1. Na3ClF2 (space group P-3m1, No. 164): DFT (LDA) C33 69.98 GPa, C44 33.75 GPa, ν_VRH 0.250, aggregate compressional wave velocity VP 5.492 km s⁻¹, aggregate shear-wave velocity VS 3.173 km s⁻¹, Debye temperature ΘD from the average sound velocity 431.6 K
2. LaPt3Cu2 (space group P6/mmm): DFT-PBEsol (remark: without LO-TO splitting) highest optical phonon frequency at Γ 278 1/cm
3. BaSn2Te3 (space group P-3m1, No. 164): revTPSS calculated Eg^dir 0.789 eV
4. POCl (space group P4/nmm): SCAN+rVV10 me* 0.28 m_0
5. TiWRuAl3 (space group Amm2): DFT-PBEsol aggregate compressional wave velocity VP 5.936 km s⁻¹, aggregate shear-wave velocity VS 3.136 km s⁻¹, Debye temperature ΘD from the average sound velocity 426.8 K
6. BaCuSn3 (space group I4mm, No. 107): DFT-PBEsol C33 90.39 GPa, C44 31.78 GPa, ν_VRH 0.300, aggregate compressional wave velocity VP 3.550 km s⁻¹, aggregate shear-wave velocity VS 1.897 km s⁻¹, Debye temperature ΘD from the average sound velocity 213.1 K
7. CdHgZn6S8 (space group P3m1, No. 156): DFT-r2SCAN harmonic average of the effective mass of holes over crystal directions 0.544 m_0
8. Ca3GeO5 (space group P-43m): DD-RSH-CAM calculated Eg^dir 5.721 eV
9. wolframite-type zinc molybdate, uniaxial [001] strain of -1.5%: LC-ωPBE calculated Eg^dir 9.314 eV, total energy per atom referenced to zero strain 1.244 meV/atom, uniaxial normal stress (compression negative) -2.489 GPa [experimental value: ZnMoO4 (P2/c): optical gap 3.17 eV (at an unstated temperature, by optical absorption, on a powder of microcrystals)]
10. Rh2In2Sn (space group P-3m1, No. 164): PET-MAD-S 1.6 (machine-learned potential) (remark: without LO-TO splitting) highest optical phonon frequency at Γ 190 1/cm
11. PbIn2S2Te2 (space group R3m): DFT-PBEsol mean density of states in a window of roughly ±0.2 eV centred on EF 0.341 states/eV per atom
12. CsKAuP (space group Ama2, No. 40): DFT (LDA) enthalpy of formation -0.50 eV/atom
13. Ba4CaTe5 (space group I4/mmm, No. 139): PET-OMat-S (machine-learned potential) shear modulus (VRH average) 16.86 GPa, VRH Young's modulus 42.37 GPa, C11 49.94 GPa, C12 26.94 GPa, C13 9.87 GPa, C33 67.77 GPa
14. K2AlH5 (space group P4/mmm): DFT-HSE06 (remark: without LO-TO splitting) highest optical phonon frequency at Γ 1517 1/cm
15. CsK4CuO2S (space group P4/mmm, No. 123): DFT-HSE06 enthalpy of formation -1.07 eV/atom
16. Y2AgAl7 (space group P-4m2, No. 115): PET-MAD-S 1.6 (machine-learned potential) incompressibility 75 GPa